First-principles data

| formula | space group | case | method | remark | result | observed |
|---|---|---|---|---|---|---|
| TaRhCo | P6₃/mmc, no. 194 | (0001) in-plane biaxial strain of +3%, no out-of-plane cell relaxation | MACE-MPA-0 (machine-learned potential) | - | lowest optical phonon frequency at Γ (imaginary shown as negative) 56.85 1/cm | - |
| TaSi | Pnma, no. 62 | ε_[001] = +1%, uniaxial | r²SCAN | - | unit-cell parameter a 6.390 Å; lattice constant b 3.807 Å; length of lattice vector c 5.001 Å; density 11.41 g/cc; mean nearest-neighbour distance 2.504 Å; shortest Ta–neighbor distance in the first coordination shell 2.595 Å | - |
| LaNbS₄ | C2/c, no. 15 | - | r²SCAN | - | formation energy from the elements -1.6 eV per atom | - |
| CsBa2TaO5 | Immm | - | HLE16 | - | average electronic part of the relative permittivity 3.713; long-wavelength refractive index n_∞ averaged over polarisation directions 1.927 | - |
| Rb₂InBiCl₆ | R3, no. 146 | - | HSE06 | - | atomic volume 36 Å³/atom | - |
| hcp nickel | P6₃/mmc, no. 194 | - | TPSS | doubtful | average band velocity magnitude at E_F 2.023 10⁵ m/s | - |
| Zr2AuCu | Pmm2 | - | PET-OMat-S (machine-learned potential) | - | formation energy from the elements -0.3 eV per atom | - |
| RbLuS₂ | P6₃/mmc, no. 194 | fixed RbScS₂ cell | PET-OMat-S (machine-learned potential) | - | lowest optical phonon frequency at Γ (imaginary shown as negative) 40.47 1/cm | - |
| KBiHf₂O₆ | P4mm, no. 99 | - | SOGGA11 | - | atomic volume 15 Å³/atom | - |
| CoCuSn2 | P-3m1 | - | r²SCAN | - | room-temperature resistivity 12 uOhm cm | - |
| ordered Sr₀.₂₅Ca₀.₇₅S | P4/mmm, no. 123 | - | r²SCAN | - | orientationally averaged effective hole mass (harmonic average) 0.534 mₑ | - |
| TiIrRuAl6 | P4mm | - | MS-PBEl | - | electronic density of states near the Fermi level (within about 0.2 eV) 0.432 states/eV per atom | - |
| γ-Si3N4 | Fd-3m | +3% uniaxial strain along [111] | PBEsol | - | lowest optical phonon frequency at Γ (imaginary shown as negative) 296.1 1/cm; average lattice thermal conductivity at room temperature 89.62 W/(m K); in-plane (⊥ c) lattice thermal conductivity at room temperature 90.94 W/(m K); phonon thermal conductivity along the c-axis at room temperature 87.00 W/(m K); average lattice thermal conductivity of the isotopically pure crystal at room temperature 91.77 W/(m K) | unstrained Si3N4 (P63/m): thermal conductivity 69 W/(m K) (in the basal plane, 300 K); unstrained Si3N4 (phase not stated): thermal conductivity 19 W/(m K) (293 K, crystalline); unstrained Si3N4 (β, P63/m): thermal conductivity 180 W/(m K) (along c, individual grain in sintered ceramic, thermoreflectance microscopy) |
| Ac₂Lu₂TeS₅ | Amm2, no. 38 | - | r²SCAN | - | atomic volume 26 Å³/atom | - |
| Y₄HfZrN₆ | C2/m, no. 12 | (001)-plane biaxial strain: -2.4% | r²SCAN | - | electronic density of states near the Fermi level (within about 0.4 eV) 0.181 states/eV per atom; strain energy per atom 22.41 meV atom⁻¹; average in-plane stress (tensile positive) -11.46 GPa | - |
| Mg₂RuGa | Imm2, no. 44 | - | PBEsol | - | lowest optical phonon frequency at Γ (imaginary shown as negative) 86.77 1/cm; electron-phonon coupling strength λ 0.264; average distance an electron travels between collisions at room temperature 9.697 nm | - |
| K₂HgSnSe₄ | I4̄2m, no. 121 | (001) in-plane biaxial strain of +3%, no out-of-plane cell relaxation | r²SCAN | without LO-TO splitting | highest phonon wavenumber at q = 0 (without LO–TO splitting) 235 1/cm | - |
| Sc₂S | P6₃mc, no. 186 | - | r²SCAN | - | unit-cell parameter a 3.542 Å; length of lattice vector c 11.43 Å; density 3.261 g/cc; mean nearest-neighbour distance 2.551 Å | - |
| Ni₃InSi₂ | P6/mmm, no. 191 | - | r²SCAN | - | basal-plane ρ_e-ph at room temperature 27.13 uOhm cm; c-axis electron-phonon resistivity at room temperature 9.684 uOhm cm; electron-phonon coupling strength λ 0.358; average distance an electron travels between collisions at room temperature 9.560 nm | - |
| BaGaH₅ | F4̄3m, no. 216 | - | PET-OMAD-S+D3(BJ) (machine-learned potential) | without LO-TO splitting | highest phonon wavenumber at q = 0 (without LO–TO splitting) 1791 1/cm | - |
| AgIn₂PS₂ | I4̄m2, no. 119 | - | MACE-MPA-0 (machine-learned potential) | - | c44 25.28 GPa; VRH Poisson's ratio 0.363; aggregate compressional wave velocity V_P 4.069 km/s; shear sound speed (polycrystalline) 1.885 km/s; Debye temperature Θ_D from the average sound velocity 214.2 K | - |
| ordered W₂.₅Mo₀.₅Al | P4̄m2, no. 115 | - | PBEsol | - | calculated E_gap 0.0 eV | - |
| CuPt-ordered Ga2AsSb | R3m | -1.5% biaxial strain in the (0001) plane | PBEsol | - | electronic density of states near the Fermi level (within about 0.2 eV) 0.025 states/eV per atom; strain energy per atom 4.834 meV atom⁻¹; average in-plane stress (tensile positive) -2.078 GPa | - |
| BaMg | Fd3̄m, no. 227 | - | PBEsol | - | electronic density of states near the Fermi level (within about 0.2 eV) 0.314 states/eV per atom | - |